CaTiF$_6$ (No. 225) by PBEsol+U → volume 17.4 Å³/atom; vs measured: CaTiF6 (R-3m): volume 16.99 Å³/atom (diffraction)
MgIn2SiO6 (R3) by rVV10 → mean electron mass 0.29 m_e
CrFe2Rh (I4/mmm) by MACE-MPA-0 (machine-learned potential) → lowest optical phonon at the zone centre (negative if imaginary) 150.9 cm⁻¹
ordered Ge$_{0.75}$Si$_{0.25}$ (No. 51), under biaxial strain of -1.5% in the (010) plane by r²SCAN → energy relative to the unstrained cell 5.871 meV/atom, mean in-plane stress, positive in tension -2.898 GPa
MoIr$_5$ (No. 10) by r²SCAN → volume 14.4 Å³/atom
In$_4$NAs$_2$Bi (No. 160) by PET-OMAD-S (machine-learned potential) → lowest optical phonon at the zone centre (negative if imaginary) 18.81 cm⁻¹
MgYZnGe$_2$ (No. 156) by LDA → density of states within about 0.2 eV of the Fermi level 0.426 states/eV per atom
SrMg2Ti2O7 (Imm2), -3% uniaxial strain along [100] by r²SCAN → longest distance from Mg to its first shell of neighbours 2.315 Å, mean transverse strain 1.361 %